Calculated properties

MoSeTe [P-6m2]
functional: rev-vdW-DF2
lattice constant a: 3.416 Å
lattice constant c: 13.54 Å
density: 7.345 g/cm³
mean distance to the nearest neighbour: 2.638 Å
shortest distance from Se to its first shell of neighbours: 2.565 Å
longest distance from Se to its first shell of neighbours: 2.565 Å

CdZnSe2 [P-4m2]
functional: Stillinger-Weber (force field)
energy relative to the R3m structure: -5.67 meV/atom

Pt3Cs2S2Se2 [Fmm2, orthorhombic], +1.5% uniaxial strain along [100]
functional: SevenNet-l3i5 (machine-learned potential)
energy relative to the unstrained cell: 0.588 meV/atom
uniaxial stress, positive in tension: 0.425 GPa

monoclinic HfO2
functional: SevenNet-l3i5 (machine-learned potential)
volume: 11.7 Å³/atom
experiment: volume = 11.53 Å³/atom (diffraction)

ordered Cd0.25Zn0.75O [P3m1, trigonal]
functional: HSE06@PBE
calculated smallest direct gap: 1.649 eV
experiment: Cd0.25Zn0.75O (alloy, P63mc): band gap = 2.46 eV (film, near-band-edge luminescence)

RuSbAs [Pmn21, orthorhombic], -2% biaxial strain in the (010) plane
functional: HSE
calculated band gap: 0.81 eV

ordered HfTe1.5S1.5, sheet, +3% biaxial strain in its plane
functional: LDA
density of states within about 0.2 eV of the Fermi level: 0.202 states/eV per atom

In2Ga2P3As [R3m]
functional: PBE+D3(BJ)
calculated band gap: 0.15 eV

trigonal Se [P3221, trigonal], -2.25% uniaxial strain along [11-20]
functional: r²SCAN+rVV10
remark: doubtful: it relaxed to a cell whose proportions differ from the given one's by over 8%
volume: 26.6 Å³/atom
experiment: unstrained Se (P3121): volume = 26.10 Å³/atom (diffraction)

CsBr [Pm-3m, cubic], on the lattice of CsI
functional: PBE0@PBE
calculated smallest direct gap: 5.596 eV
experiment: unstrained CsBr (CsCl type, Pm-3m): band gap = 7.3 eV (mostly low-temperature values)

PbTiO3 [Amm2], +2% biaxial strain in the (001) plane
functional: MACE-MPA-0 (machine-learned potential)
volume: 13.5 Å³/atom
experiment: unstrained PbTiO3 (P4mm): volume = 12.67 Å³/atom (158 K, diffraction)

Pd3Co11 [P3m1, trigonal], -2.4% biaxial strain in the (0001) plane
functional: GGA-PBEsol
remark: doubtful
energy relative to the unstrained cell: 21.31 meV/atom

FeMn2Te3 [R-3c, rhombohedral], +3% biaxial strain in the (0001) plane
functional: GGA-PBEsol
lattice constant a: 7.318 Å
lattice constant c: 15.53 Å
density: 7.589 g/cm³
mean distance to the nearest neighbour: 2.637 Å
shortest distance from Te to its first shell of neighbours: 2.729 Å
longest distance from Te to its first shell of neighbours: 2.807 Å

Y3BePS4 [P-43m, cubic]
functional: GGA-PBEsol
calculated band gap: 1.66 eV

PtPdSe4 [P21/c], +0.8% uniaxial strain along [001]
functional: GGA-PBEsol
energy relative to the unstrained cell: 0.734 meV/atom
uniaxial stress, positive in tension: 1.396 GPa

TaGe [F-43m, cubic]
functional: r²SCAN
volume: 24.7 Å³/atom

ZnCd2SeTe2 [Imm2, orthorhombic], +3% biaxial strain in the (100) plane, other dimensions held
functional: Stillinger-Weber (force field)
energy relative to the unstrained cell: 19.14 meV/atom
mean in-plane stress, positive in tension: 3.248 GPa

AlGa3B2N6 [Amm2, orthorhombic]
functional: rev-vdW-DF2
formation energy: -0.49 eV/atom

GaBaLiF6 [P-31c, trigonal], +1% uniaxial strain along [0001], other dimensions held
functional: HSE06@PBE
calculated band gap: 8.31 eV

Ta2O5 [Pmmn], -2.25% biaxial strain in the (100) plane
functional: rev-vdW-DF2
hole mass (harmonic mean over directions): 2.002 m_e

OsO3 [Pm-3m, cubic]
functional: optB88-vdW
remark: without LO-TO splitting
highest zone-center phonon: 758 cm-1

VB2 [P6/mmm], on the lattice of TaB2
functional: GGA-PBE
mean distance to the nearest neighbour: 2.008 Å
mean distance from the V site to its 12 nearest neighbours: 2.444 Å

Cr2SbTe [P-6m2], +1.2% biaxial strain in the (0001) plane
functional: SevenNet-0 (machine-learned potential)
energy relative to the unstrained cell: 1.373 meV/atom
mean in-plane stress, positive in tension: 0.849 GPa

ordered GeS0.5Te0.5 [Pm, monoclinic], +2% biaxial strain in the (001) plane
functional: GGA-PBEsol
lattice constant a: 4.259 Å
lattice constant b: 4.043 Å
lattice constant c: 5.827 Å
density: 5.073 g/cm³
mean distance to the nearest neighbour: 2.560 Å
shortest distance from Ge to its first shell of neighbours: 2.417 Å

AlNiY [P-62m, hexagonal]
functional: LAK
density of states within about 0.2 eV of the Fermi level: 0.738 states/eV per atom

ilmenite-type NbLiO3 [R-3, rhombohedral], at 8 GPa
functional: GGA-PBEsol
calculated band gap: 3.91 eV
experiment: NbLiO3 (R3c) at ambient pressure: optical gap = 3.78 eV

SnZrHf2O8 [Cmmm, orthorhombic]
functional: GGA-PBE
lattice constant a: 6.869 Å
lattice constant b: 6.899 Å
lattice constant c: 6.479 Å
density: 7.517 g/cm³
mean distance to the nearest neighbour: 2.097 Å
shortest distance from Zr to its first shell of neighbours: 2.113 Å

VZr2Se3Te3 [P3m1, trigonal]
functional: GGA-PBE
density of states within about 0.2 eV of the Fermi level: 0.467 states/eV per atom
spin polarisation near the Fermi level: 44.72 %
largest spin moment on one atom: 1.776 μB

β-GaSe [P63/mmc, hexagonal]
functional: PBE+D3(BJ)
formation energy: -0.57 eV/atom
experiment: GaSe (phase not stated): formation enthalpy = -0.82391 eV/atom (298 K)

Cd2PbF6 [I4/mmm, tetragonal]
functional: GGA-PBEsol
volume: 14.6 Å³/atom

ordered PdGe0.25Si0.75 [P21, monoclinic]
functional: PET-OMat-S (machine-learned potential)
formation energy: -0.50 eV/atom

Au
functional: WC
elastic constant C44: 35.19 GPa
Poisson's ratio (Hill average): 0.435
longitudinal speed of sound in a polycrystal: 3.286 km/s
transverse speed of sound in a polycrystal: 1.114 km/s
elastic Debye temperature: 146.3 K
experiment: C44 = 42 GPa (cubic, single crystal, 296.5 K), Poisson's ratio = 0.42 (fcc), longitudinal speed of sound = 3240 m/s (293 K, hard-drawn), transverse speed of sound = 1.176 km/s (298 K, quasi-isotropic), Debye temperature = 164 K (calorimetric, low temperature)